Q: What does DFT (LDA) give for Co4AgCu3 [I4/mmm] (uniaxial strain ∥ [001]: +2.4%)?
A: The density of states within about 0.2 eV of the Fermi level is 1.032 states/eV per atom, the spin polarisation near the Fermi level is -72.12 % and the largest spin moment on one atom is 1.765 μB.

Task: estimate the DFT-PBEsol result for MgSnN2 [R3m].
Answer: volume 14 Å³ per atom

Q: What does DFT-PBEsol give for NiCuAl2 [P4/mmm] (+3.6% biaxial strain in the (001) plane)?
A: The calculated band gap is 0.0 eV.

Task: estimate the PET-MAD-S 1.6 (machine-learned potential) result for Y3Sc2InN6 [P3m1].
Answer: volume 13 Å³ per atom

Q: What does DFT-PBE give for ordered Si0.125Ge0.875 [P-43m]?
A: The lowest optical phonon at the zone centre (negative if imaginary) is 75.07 cm⁻¹.

Task: estimate the DFT-HSE06 result for HfGe [F-43m] (on the lattice of PbGe).
Answer: calculated smallest direct gap 0.993 eV

Task: estimate the DFT-PBE result for VWSe4 [P-6m2].
Answer: net moment 0.1 μB per atom

Q: What does PET-OMat-S (machine-learned potential) give for FeCo7 [P4/mmm]?
A: The volume is 11 Å³ per atom.

Q: What does revPBE give for ordered W0.25Mo0.75O2 [Cmmm] (keeping the WRu3O8 lattice)?
A: The density of states within about 0.4 eV of the Fermi level is 0.532 states/eV per atom.

Q: What does vdW-DF2 give for Pd2Au3Ag [C2/m] (biaxially strained by +0.5% in the (001) plane)?
A: The density of states within about 0.2 eV of the Fermi level is 0.365 states/eV per atom, the energy relative to the unstrained cell is 0.313 meV/atom and the mean in-plane stress, positive in tension is 0.570 GPa.

Q: What does AM05 give for rutile SnO2 [P42/mnm]?
A: The bulk modulus is 175 GPa.
As measured, SnO2 (P42/mnm) has a bulk modulus of 205 GPa.

Task: estimate the DFT-PBEsol result for Sr2ZrTiO6 [I4/m].
Answer: static permittivity 74

Task: estimate the DFT-PBEsol result for Tl3ZnCl5 [I4/mcm].
Answer: density 5.870 g/cm³, mean distance to the nearest neighbour 2.664 Å, lattice constant a 8.214 Å, lattice constant c 14.35 Å and mean distance from the Tl site to its first shell of neighbours 3.319 Å

Q: What does DFT-r2SCAN give for Hf2Zr3TaN6 [P3m1] (-1.5% biaxial strain in the (0001) plane)?
A: The density of states within about 0.4 eV of the Fermi level is 0.285 states/eV per atom, the energy relative to the unstrained cell is 10.66 meV/atom and the mean in-plane stress, positive in tension is -9.617 GPa.

Q: What does r²SCAN+D3(BJ) give for H12CuSnN2O6 [P-1] (biaxially strained by +3% in the (100) plane)?
A: The volume is 8 Å³ per atom.
When unstrained H12CuSnN2O6 (P-1) is measured, the volume is 7.88 Å³/atom (diffraction).

Q: What does PET-OMat-S (machine-learned potential) give for Cr6AlSiC4 [P-6m2]?
A: The shear modulus (Hill average) is 117.2 GPa, the Young's modulus (Hill average) is 294.1 GPa, the elastic constant C11 is 344.7 GPa, the elastic constant C12 is 100.9 GPa, the elastic constant C13 is 136.9 GPa and the elastic constant C33 is 364.5 GPa.

Q: What does DFT-PBEsol give for Mg10AlAs [Amm2]?
A: The volume is 21 Å³ per atom.

Q: What does LAK give for Co3Al [P-6m2]?
A: The net moment is 1.3 μB per atom.

Task: estimate the revPBE+D3(BJ) result for ordered Hg0.5Zn0.5Te [P-4m2].
Answer: lowest optical phonon at the zone centre (negative if imaginary) 18.02 cm⁻¹

Task: estimate the DFT-PBEsol result for In2GaTe2Se [P3m1] (biaxially strained by -1.5% in the (0001) plane).
Answer: calculated band gap 0.0 eV

Task: estimate the DFT-PBE result for AgAu2Bi [F-43m].
Answer: volume 21 Å³ per atom

Task: estimate the DFT-PBEsol result for MnPtPdNi [Pmmm].
Answer: lattice constant a 3.658 Å, lattice constant b 3.790 Å, lattice constant c 3.817 Å, density 13.03 g/cm³, mean distance to the nearest neighbour 2.633 Å and shortest distance from Pd to its first shell of neighbours 2.633 Å

Q: What does MACE-MPA-0 (machine-learned potential) give for Fe2PtNi [Cmmm]?
A: The lowest optical phonon at the zone centre (negative if imaginary) is 99.63 cm⁻¹.

Q: What does SevenNet-l3i5 (machine-learned potential) give for α-Cr?
A: The volume is 12 Å³ per atom.
Measurements on it find a volume of 11.99 Å³/atom (diffraction).

Task: estimate the PBE0@PBE result for SrSnZr2O6 [P4/mmm].
Answer: calculated band gap 4.9 eV

Task: estimate the DFT-PBE result for Li3AgB4C4 [P2/m].
Answer: volume 8 Å³ per atom

Q: What does SevenNet-l3i5 (machine-learned potential) give for ordered Hf0.25Zr0.75S2 [P-43m]?
A: The lowest optical phonon at the zone centre (negative if imaginary) is -59.38 cm⁻¹.

Q: What does MACE-MPA-0+D3(BJ) (machine-learned potential) give for InGa2AlO6 [R3] (-1% uniaxial strain along [11-20])?
A: The volume is 10 Å³ per atom.

Task: estimate the DFT-PBEsol result for SrAl2SnO6 [R32] (keeping the BaAl2SnO6 lattice).
Answer: mean electron mass 0.23 electron masses

Task: estimate the DFT (LDA) result for FeNiB2 [Pmn2_1] (biaxially strained by -1% in the (001) plane) (remark: doubtful).
Answer: density of states within about 0.2 eV of the Fermi level 0.254 states/eV per atom

Task: estimate the DFT-r2SCAN result for Hf2ZrTiSi4 [Pm] (biaxially strained by -0.8% in the (010) plane).
Answer: volume 16 Å³ per atom

Q: What does GLLB-SC give for GeBi3SbTe7 [P3m1]?
A: The mean electron mass is 0.14 electron masses.